GeHf2C3 [#156] by r²SCAN-L -> cell volume per atom 14.7 Å³ per atom
Ni2C [#140], at 8 GPa by r²SCAN-L -> DOS within ~0.2 eV of EF 0.378 states/eV per atom
Sr3MgIn2 [#123] by DFT-r2SCAN -> a-axis lattice constant 4.069 Å, unit-cell edge length c 12.52 Å, D_calc 4.140 g/cm3, average distance from each atom to its closest neighbor 3.519 Å
Hf2TaNbC4 [Cmmm] by DFT-r2SCAN -> formation enthalpy -0.94 eV per atom
TiPt2 [#63] by DFT-HSE06 -> DOS within ~0.2 eV of EF 0.583 states/eV per atom
BaMgAu2Zn [#119] by DFT-PBEsol -> lowest Γ-point phonon frequency excluding acoustic modes (imaginary reported as negative) 64.18 cm⁻¹, 300 K lattice-scattering resistivity in the basal plane 14.46 μΩ·cm, c-axis resistivity due to electron-phonon scattering at 300 K 24.89 μΩ·cm, λ 0.324, electronic mean free path ℓ at 300 K 10.10 nm
fluorite-type strontium fluoride by DFT-r2SCAN -> cell volume per atom 16.2 Å³ per atom; vs measured: volume 15.54 Å³/atom (diffraction)
Cu2SO [#69] by PBEsol+DMFT -> theoretical electronic band gap 0.00 eV
ordered Sn0.8Ge0.2S0.8Se1.2 [#156] by PET-OMAD-S+D3(BJ) (machine-learned potential) (remark: doubtful: it relaxed to a cell whose proportions differ from the given one's by over 8%) -> compression modulus 44 GPa
Nb2MoCo [#123], +3.6% uniaxial strain along [001] by DFT-PBEsol -> cell volume per atom 15.4 Å³ per atom
Al2PBi [I-42d] by DSH -> theoretical electronic band gap 1.45 eV
B2AsP [Cm] by DFT-r2SCAN -> average nearest-neighbor distance around P (CN = 4) 1.984 Å, average nearest-neighbor distance around As (CN = 4) 2.051 Å
Sn3O4 (tritin tetroxide) [#14] by r²SCAN+rVV10 -> cell volume per atom 16.1 Å³ per atom
Ba3SrLi3AgAs4 [#8] by MS1 (remark: doubtful) -> electron effective mass 0.35 m_e
Ti2NbIr [#131] by MS-PBEl -> DOS within ~0.2 eV of EF 1.063 states/eV per atom
CuPbBi [#216] by DFT-r2SCAN -> formation enthalpy 0.12 eV per atom
Hf3MoC4 [#47] by DFT-r2SCAN -> formation enthalpy -0.83 eV per atom
LaSc3InN5 [#44] by DFT-r2SCAN -> formation enthalpy -1.48 eV per atom
Ta2Co [#140], -1% biaxial strain in the (110) plane by DFT-PBEsol -> cell volume per atom 14.9 Å³ per atom; vs measured: unstrained Ta2Co (I4/mcm): volume 15.49 Å³/atom (diffraction)
Cd6S5Se [#156] by DFT-HSE06 -> theoretical minimum direct band gap 1.739 eV, hole effective mass mh* harmonically averaged over directions 0.463 m_e
Sc3TaN4 [#65] by DFT-PBEsol -> electron-phonon resistivity at 300 K 15.6 μΩ·cm
Ag3AsO4 (silver arsenate) [#218], +3% biaxial strain in the (001) plane, other dimensions held by DFT-r2SCAN -> strain energy per atom 13.46 meV/atom, half-trace of the in-plane stress tensor (compression negative) 4.434 GPa
Ti3Te5Se [#146] by r²SCAN+SOC -> DOS within ~0.2 eV of EF 0.409 states/eV per atom
TiPtTe4 [#164] by DFT (LDA) -> cell volume per atom 24.6 Å³ per atom
ZrW2S5Se [#8], at 4.5 GPa by r²SCAN+rVV10 -> lowest Γ-point phonon frequency excluding acoustic modes (imaginary reported as negative) 54.03 cm⁻¹
ordered Cd0.75Zn0.25S0.75Te0.25 [#6], -1% biaxial strain in the (010) plane by MACE-MPA-0+D3(BJ) (machine-learned potential) (remark: without LO-TO splitting) -> highest Γ-point phonon frequency 287 cm⁻¹
Li2HgGeS2Te2 [#5] by DFT-PBEsol -> lowest Γ-point phonon frequency excluding acoustic modes (imaginary reported as negative) 40.33 cm⁻¹
ordered In0.5Ga1.5NAs [#156] by DFT-HSE06 (remark: doubtful: it includes the strain energy of another functional's geometry) -> formation enthalpy 0.00 eV per atom
NbAu2 [#191] by DFT-r2SCAN -> cell volume per atom 17.2 Å³ per atom; vs measured: volume 16.89 Å³/atom (diffraction)
Mn5Si [#65], at 2 GPa by DFT-PBEsol -> first-shell Mn bond distance (max.) 2.399 Å, volume change -0.759 %
Rh6Cu3Sn2Si [#71] by DFT-r2SCAN -> theoretical electronic band gap 0.00 eV
Mg3Y3AuSi2 [#189] by DFT-r2SCAN (remark: doubtful) -> 300 K lattice-scattering resistivity in the basal plane 122.1 μΩ·cm, c-axis resistivity due to electron-phonon scattering at 300 K 26.15 μΩ·cm, λ 0.173, electronic mean free path ℓ at 300 K 10.99 nm